Computed values

- TaNbC2 (space group P-6m2): PBEsol formation energy -0.23 eV/atom
- NaAu2 (space group Fd-3m), -1.5% biaxial strain in the (001) plane: PBE lowest optical phonon at the zone centre (negative if imaginary) 54.10 cm⁻¹
- cubic Ti2C: PBEsol lattice constant a 8.549 Å, density 4.582 g/cm³, mean distance to the nearest neighbour 2.088 Å [experimental value: a = 8.6 Å (ordered carbon vacancies, 33 at.% C)]
- Fe4Co3Ni (space group P4/mmm): PET-OMat-S (machine-learned potential) shear modulus (Hill average) 49.92 GPa, Young's modulus (Hill average) 136.3 GPa, elastic constant C11 186.2 GPa, elastic constant C12 151.4 GPa, elastic constant C13 163.6 GPa, elastic constant C33 186.4 GPa
- Ga2AlP3 (space group P3m1): GW (G₀W₀@LDA) calculated smallest direct gap 2.751 eV
- TaTi3Si4 (space group Pmmm), +4.5% biaxial strain in the (001) plane, other dimensions held: r2SCAN mean distance to the nearest neighbour 2.653 Å, shortest distance from Ta to its first shell of neighbours 2.672 Å, longest distance from Ta to its first shell of neighbours 2.962 Å
- WMoS4 (space group Pm), +0.5% biaxial strain in the (001) plane: PET-OMAD-S+D3(BJ) (machine-learned potential) energy relative to the unstrained cell 0.792 meV/atom, mean in-plane stress, positive in tension 1.535 GPa
- Ga3AlN2As2 (space group Cmm2), on the lattice of Ga3AlN2P2: PBE calculated band gap 0.00 eV
- CuZn3O4 (space group C2/m), -1.5% biaxial strain in the (001) plane, other dimensions held: LDA density of states within about 0.2 eV of the Fermi level 0.194 states/eV per atom, spin polarisation near the Fermi level -1.64 %, largest spin moment on one atom 0.478 μB, mean in-plane stress, positive in tension -7.528 GPa
- beta-Li2SO4 (space group P2_1/c): PBE+D3 calculated smallest direct gap 6.326 eV
- NbWTe4 (space group P-6m2): rVV10 lowest optical phonon at the zone centre (negative if imaginary) 21.27 cm⁻¹
- Pb2HfTiO6 (space group Pmm2): SevenNet-0 (machine-learned potential) volume 14.0 Å³/atom
- La2Ni3Zn3Si3 (space group P-62m): PBE formation energy -0.46 eV/atom
- NiSi3P4 (space group I-42m): PET-OMAD-S (machine-learned potential) volume 17.3 Å³/atom [experimental value: volume = 17.22 Å³/atom (diffraction)]
- orthorhombic tridymite (SiO2) (space group C222_1), -1% biaxial strain in the (001) plane: PBE calculated smallest direct gap 5.585 eV [experimental value: unstrained SiO2 (P42/mnm): optical gap = 8.75 eV (single crystal, 290 K, optical absorption threshold)]
- SrO (space group P4/nmm): PBE+D3(BJ) density 5.131 g/cm³, mean distance to the nearest neighbour 2.447 Å, lattice constant a 4.431 Å, lattice constant c 3.417 Å, mean distance from the Sr site to its 4 nearest neighbours 2.447 Å [experimental value: SrO (cubic, Fm-3m): density = 4.99 g/cm³ (single crystal, 300 K)]
- AlBN2 (space group P-4m2), +2% biaxial strain in the (100) plane: PBEsol+D3 energy relative to the unstrained cell 13.14 meV/atom, mean in-plane stress, positive in tension 12.71 GPa
- 1T-MnTe2 (space group P-3m1): HSE06 largest spin moment on one atom 3.891 μB [experimental value: MnTe2 (pyrite, Pa-3): ordered moment = 5 μB (for Mn)]
- Zr3MoC4 (space group C2/m), +4.5% uniaxial strain along [001]: MACE-MPA-0 (machine-learned potential) volume 12.6 Å³/atom
- orthorhombic SrZrO3 (space group Pnma): PBEsol density 5.493 g/cm³, mean distance to the nearest neighbour 2.176 Å, lattice constant a 5.821 Å, lattice constant b 8.172 Å, lattice constant c 5.766 Å, mean distance from the Zr site to its 6 nearest neighbours 2.095 Å [experimental value: density = 5.48 g/cm³, a = 4.101 Å (perovskite, on the paper's own axes)]
- BaSnS2 (space group P21/c), -1% uniaxial strain along [010]: HSE06@PBE calculated smallest direct gap 2.478 eV [experimental value: unstrained BaSnS2 (monoclinic, P21/c): band gap = 2.4 eV]
- tetragonal HfO2, +1.5% biaxial strain in the (001) plane, other dimensions held: PET-OMAD-S (machine-learned potential) energy relative to the unstrained cell 8.752 meV/atom, mean in-plane stress, positive in tension 8.432 GPa
- AgCuGa (space group R3m): PBE formation energy 0.02 eV/atom
- SiGeO4 (space group P2_1), -1.5% biaxial strain in the (001) plane: RPBE calculated smallest direct gap 4.433 eV
- MnFePt6 (space group P4/mmm): PET-OMat-S (machine-learned potential) volume 15.0 Å³/atom
- Mo3Si5C8 (space group P3m1), +0.75% biaxial strain in the (0001) plane: PET-MAD-S 1.6 (machine-learned potential) volume 11.4 Å³/atom
- WTiP2Cl2 (space group P-6m2): r2SCAN density of states within about 0.2 eV of the Fermi level 0.701 states/eV per atom
- Ti2CO (space group R-3m), -2% biaxial strain in the (11-20) plane: PBEsol strain normal to the (11-20) plane 1.322 %
- MgCdZnTe3 (space group P3m1): PBE lattice constant a 4.547 Å, lattice constant c 22.37 Å, density 4.849 g/cm³, mean distance to the nearest neighbour 2.756 Å
- AgCuO4 (space group Amm2), at 7.5 GPa: r2SCAN density of states within about 0.2 eV of the Fermi level 0.673 states/eV per atom
- Pb2AlNbO6 (space group P4/mmm), +1% biaxial strain in the (001) plane: LDA volume 12.0 Å³/atom
- AgScO2 (space group I41/amd): PBEsol (remark: doubtful: the gap is so narrow that the bands may be inverted) hole mass (harmonic mean over directions) 1.246 m_e